Computed values

HISS gives Al$_2$SnSe (I$\bar{4}$2d) a band gap calculated with HISS of 1.87 eV and a calculated E$_g$^dir − E$_g$ (HISS) of 0.09 eV.

Experimentally, GdAlO3 (Pnma) has an optical gap of 7.08 eV (host exciton energy). HISS predicts that gadolinium orthoaluminate perovskite has a band gap calculated with HISS of 7.69 eV and a calculated E$_g$^dir − E$_g$ (HISS) of 0.00 eV.

HISS gives aluminium monosulfide (R3m) a band gap calculated with HISS of 2.57 eV and a calculated E$_g$^dir − E$_g$ (HISS) of 1.12 eV.

HISS gives Ag$_2$CdSiSeS$_3$ (Cm) a band gap calculated with HISS of 2.35 eV and a calculated E$_g$^dir − E$_g$ (HISS) of 0.13 eV.

HISS gives Ga$_2$GeSe (I$\bar{4}$2d) a band gap calculated with HISS of 1.53 eV and a calculated E$_g$^dir − E$_g$ (HISS) of 0.00 eV.

HISS predicts that CaSiP2 (P41212) has a band gap calculated with HISS of 2.06 eV and a calculated E$_g$^dir − E$_g$ (HISS) of 0.00 eV.

When NaAsS2 (P21/c) is measured, the band gap is 2.23 eV. HISS predicts that NaAsS$_2$ (P2$_1$/c) has a band gap calculated with HISS of 2.16 eV and a calculated E$_g$^dir − E$_g$ (HISS) of 0.00 eV.

Measurements on CdIn2S4 (Fd-3m) find a band gap of 2.21 eV (300 K, indirect, reflectivity). HISS predicts that CdIn2S4 (Fd-3m) has a band gap calculated with HISS of 2.75 eV and a calculated E$_g$^dir − E$_g$ (HISS) of 0.13 eV.